{"formula": "Hf2O", "sg": "Pnnm", "xc": "r2SCAN", "atomic volume [Å^3/atom]": 15.2}
{"formula": "LiMgCr(PO4)2", "sg": "Cm", "xc": "r2SCAN+U", "modulus of rigidity [GPa]": 79, "elastic modulus [GPa]": 194}
{"formula": "wurtzite GaSb", "sg": "P63mc", "xc": "r2SCAN+rVV10", "calculated smallest direct gap [eV]": 0.41, "observed": "GaSb (P63mc): band gap = 0.84 eV (nanostructure, monochromated valence EELS onset)"}
{"formula": "yttrium indium selenide YInSe2", "sg": "R-3m, no. 166", "case": "temperature: 300", "xc": "Boltzmann equation in PET-MAD, on a structure that the potential relaxed and DFT didn't", "mode-averaged relative phonon linewidth ⟨Γ/ω⟩ (MLFF + BTE, 300 K) [%]": 14.70}
{"formula": "palladium(II) bromide", "sg": "P21/c, no. 14", "xc": "strained cells' levels (r2SCAN, without spin-orbit coupling)", "conduction-band deformation potential [eV]": 0.5}
{"formula": "Li3Zr2TiRh3Sn2Ge", "sg": "I-4m2", "xc": "r2SCAN+rVV10", "formation enthalpy [eV atom⁻¹]": -0.79}
{"formula": "marcasite iron disulfide", "case": "temperature: 600, doping: 21", "xc": "scattering in proportion to the density of states in r2SCAN with spin-orbit coupling", "thermoelectric power for 10²¹ electrons/cm³ at 600 K assuming a relaxation time inversely proportional to the density of states [uV/K]": -176, "S (p-type, 10²¹ cm⁻³, 600 K, 1/τ ∝ DOS) [uV/K]": 83}
{"formula": "Ga5Sb4P", "sg": "I-4", "case": "temperature: 300", "xc": "r2SCAN", "lattice thermal conductivity along the c axis at 300 K (BTE, r2SCAN) [W m⁻¹ K⁻¹]": 18.36}
{"formula": "Lu3Pd7Au2 intermetallic", "sg": "P4/mmm, no. 123", "case": "spin-orbit: if heavy", "xc": "the bands' velocities (r2SCAN, with PBEsol's spin-orbit correction)", "unscreened plasma frequency ωp from the r²SCAN functional [eV]": 3.75}
{"formula": "Ba2AgScO4", "sg": "P4/mmm", "xc": "HSE06", "calculated smallest direct gap [eV]": 3.31, "calculated band gap in the presence of spin-orbit coupling [eV]": 3.10}
{"formula": "Cu2In3Sn intermetallic", "sg": "P-4m2, no. 115", "case": "start: r²SCAN", "xc": "G₀W₀@r2SCAN", "G0W0 electron lifetime at 2 eV [fs]": 15.3, "G0W0 electron inelastic scattering length at 2 eV [nm]": 18.2, "G0W0 quasiparticle lifetime of holes 2 eV below the Fermi level [fs]": 11.2, "G0W0 hole inelastic mean free path at 2 eV [nm]": 9.9, "G0W0 electron inelastic scattering length at 5 eV [nm]": 4.2}
{"formula": "IrSi3As3", "sg": "Cm", "xc": "r2SCAN, quasi-harmonic to first order", "mean linear thermal expansion coefficient at 300 K from r2SCAN [ppm/°C]": 5.6, "average linear thermal expansion coefficient from 300 to 1000 K calculated with r2SCAN [ppm/°C]": 6.3, "average Grüneisen parameter at 300 K (r2SCAN)": 1.05, "r2SCAN thermal pressure coefficient at 300 K [MPa/K]": 2.02}
{"formula": "tungsten nickel zinc carbide W3NiZn2C", "sg": "Fd-3m, no. 227", "xc": "r2SCAN", "atomic volume [Å^3/atom]": 12.5}
{"formula": "NaVO3", "sg": "R3c", "xc": "r2SCAN", "ε_inf": 5.12, "lowest zone-center optical phonon frequency [cm-1]": 101, "maximum phonon frequency ω_max at Γ (with NAC) [cm-1]": 934}
{"formula": "Cu4Ge", "sg": "I4/m", "xc": "linear response in r2SCAN", "dimensionless e-ph coupling constant": 0.29}
{"formula": "AgIr3Rh2Sb4Te8", "sg": "P-3, no. 147", "xc": "r2SCAN+rVV10", "modulus of rigidity [GPa]": 65, "elastic modulus [GPa]": 163}